Simulation summary

[r2SCAN] MgCaF4 [#88]: volume per atom = 12.4 Å³ per atom
[HSE06] RuNa2SbO6 [#148]: volume per atom = 12.7 Å³ per atom
[HSEsol] CuLiO2 [#14]: volume per atom = 8.8 Å³ per atom
[r2SCAN] V2Ta2BaO11 [#166]: volume per atom = 15.7 Å³ per atom
[r2SCAN+U] Cs3V7O16 [P-1]: volume per atom = 18.8 Å³ per atom
[r2SCAN] U3TiGe5 [P63/mcm]: volume per atom = 20.3 Å³ per atom
[r2SCAN+rVV10] ReNdB2O8 [#2]: volume per atom = 13.6 Å³ per atom
[r2SCAN] PtBaP [#187]: volume per atom = 24.2 Å³ per atom
[r2SCAN+rVV10] Li3TeI [#11]: volume per atom = 27.0 Å³ per atom
[r2SCAN] RhTlF4 [#15]: volume per atom = 14.8 Å³ per atom
[r2SCAN] Rb2BeF4 (rubidium fluoroberyllate) [#62]: volume per atom = 16.3 Å³ per atom; vs measured: volume = 16.21 Å³/atom (diffraction)
[r2SCAN] Mn5Ge3C [P63/mcm]: volume per atom = 12.4 Å³ per atom
[r2SCAN+rVV10] ZnHgCs2F6 [#123]: volume per atom = 16.7 Å³ per atom
[r2SCAN+rVV10] Ag2TeS3 [#9]: volume per atom = 22.6 Å³ per atom; vs measured: volume = 22.90 Å³/atom (diffraction)
[HSEsol] GaLiSiS4 [#82]: volume per atom = 20.2 Å³ per atom
[r2SCAN+rVV10] Cu3Mn2O6 [C2/m]: volume per atom = 10.1 Å³ per atom